compound, space group, system, theory, remark, result, expt.
WAlN2, P3m1, "(11-20) surface, 7.4 Å film", DFT (PBEsol), -, density of states within about 0.2 eV of the Fermi level 0.179 states/eV per atom, -
CuGa2SiN4, P-6m2, "neutral N vacancy (next to 3 Cu), 32-atom cell, from the pure elements", PET-MAD-S 1.6 (machine-learned potential), -, defect formation energy -1.04 eV, -
Na2NBr, P-6m2, "O substituting for N, 1 in 8", SevenNet-l3i5 (machine-learned potential), -, substitution energy -1.79 eV, -
SnSiO4, C2221, "(110) surface, 5.1 Å film", r2SCAN meta-GGA, -, mean distance to the nearest neighbour 1.696 Å; distance between the film's outermost nuclei 2.924 Å; shortest distance between two atoms 1.605 Å, -
Li2SnWO6, "R3, #146", "Hg substituting for Li (site 1 of 2), 1/8 substitution", r2SCAN meta-GGA, -, calculated widest gap near the Fermi level 2.984 eV; calculated gap between filled and empty levels 0.000 eV, -
HfPdSi, "Pnma, #62", "neutral Si vacancy defect, 24-site supercell", DFT (PBE), -, mean outward shift of the defect site's first shell of neighbours -0.050 Å; largest shift of a host atom 0.125 Å, -
rock-salt ZrN, -, "neutral O at an interstitial site, 32-site supercell", DFT-LDA, -, density of states within about 0.4 eV of the Fermi level 0.321 states/eV per atom, -
ZrTiSi2, Pmn21, "Bi substituting for Si (next to 2 Si, 4 Ti and 3 Zr), 1 in 16", DFT (PBE), -, lattice constant a 3.775 Å; lattice constant b 6.822 Å; lattice constant c 5.221 Å; mean distance from the doped site to its 9 nearest neighbours 2.829 Å; change in volume per atom 2.796 %, -
AuGaTe2, "P3m1, #156", -, DFT-LDA, -, density of states within about 0.2 eV of the Fermi level 0.366 states/eV per atom, -
BiSbSe3, "R3m, #160", "nanosheet, 3-layer stack", PBE+D3(BJ), -, cleavage energy 0.42 J/m², -
SnGeSSe (11-20), "R3m, #160", 8.0 Å thick film, r2SCAN meta-GGA, -, surface energy 0.19 J/m², -
Cu, -, "thin (111)-oriented layer, with a thickness of about 10 Å", DFT (PBE), -, density of states within about 0.2 eV of the Fermi level 0.324 states/eV per atom, -
GeSi2C2Sn (100), "I-4m2, #119", 5.2 Å thick film, MACE-MPA-0 (machine-learned potential), "doubtful: the cells may differ in a second way, such as a distortion that only some of them made, so their differences needn't come from the stated change", surface energy 1.10 J/m², -
Si2GeSn (11-20), "R3m, #160", H-terminated 10.3 Å slab, PBE+D3, -, electron affinity 3.46 eV, -
monoclinic InSe, C2/m, "sheet, 1 layer", DFT-LDA, -, ionization potential 5.55 eV, -
bcc V, -, -, DFT (PBE), -, volume 13.5 Å³ per atom, volume 13.86 Å³/atom (diffraction)
B2 NiAl, Pm-3m, "(110) surface, 12.3 Å film", DFT (PBE), -, surface energy 1.57 J/m², -
CoAuSi2, Pmn21, "neutral Si-on-Au antisite, 32-atom cell, from the pure elements", r2SCAN meta-GGA, -, defect formation energy 0.69 eV, -
YScN2, P4/mmm, "(110) surface, 9.5 Å film", DFT (PBE), -, surface energy 0.90 J/m², -
Au, -, "thin (001)-oriented layer, approx. thickness 10 Å, Cu instead of the outermost Au", RPBE, -, work function 4.02 eV, -
W2MoSi6, "Immm, #71", "Ge substituting for Si (next to 2 Mo, 5 Si and 3 W), 8.33% Ge-doped", LAK, -, density of states within about 0.4 eV of the Fermi level 0.095 states/eV per atom, -
Ga3AsSb2, Imm2, "(100) surface, 8.4 Å film", HSE06 hybrid DFT, -, electron affinity 3.68 eV, -
LaIn3 (111), "Pm-3m, #221", 11.1 Å thick film, DFT (PBE), -, mean distance to the nearest neighbour 3.324 Å; distance between the film's outermost nuclei 8.385 Å; shortest distance between two atoms 3.258 Å, -
PtSeTe, -, sheet, DFT (PBEsol), -, hole mass (harmonic mean over directions) 0.876 m_e, -
tiemannite (HgSe), -, "(110) slab, 8.7 Å thick film", PET-OMAD-S (machine-learned potential), -, surface energy 0.17 J/m², -
Cs2PtF6, Fm-3m, -, DFT (PBEsol), -, lattice constant a 8.971 Å, a = 9.055 Å (X-ray powder diffraction)
Ru3Ni (110), "Pmmm, #47", 8.6 Å thick film, DFT (PBEsol), -, surface energy 2.56 J/m², -
ferroelectric orthorhombic ZrO2 (100), -, 7.9 Å thick film, DFT (PBE), -, electron affinity 3.56 eV, ZrO2 (phase not stated): electron affinity 2.4 eV
Tl3Br2I, P-6m2, "neutral Tl vacancy (next to 3 Br and 3 I), 24-atom cell", DFT (PBEsol), -, mean outward shift of the defect site's first shell of neighbours 0.087 Å; largest shift of a host atom 0.320 Å, -
Ni3Fe, "Pmmn, #59", -, DFT (PBEsol), -, lattice constant a 3.996 Å; lattice constant b 4.937 Å; lattice constant c 4.285 Å; density 9.110 g/cm³; mean distance to the nearest neighbour 2.450 Å; shortest distance between two atoms 2.447 Å, -
tetragonal WSi2, -, -, r2SCAN meta-GGA, doubtful, density of states within about 0.2 eV of the Fermi level 0.070 states/eV per atom, -
3C-GaP, -, -, r2SCAN meta-GGA, -, lattice constant a 5.452 Å, "a = 5.45 Å (zincblende, table headed low temperature)"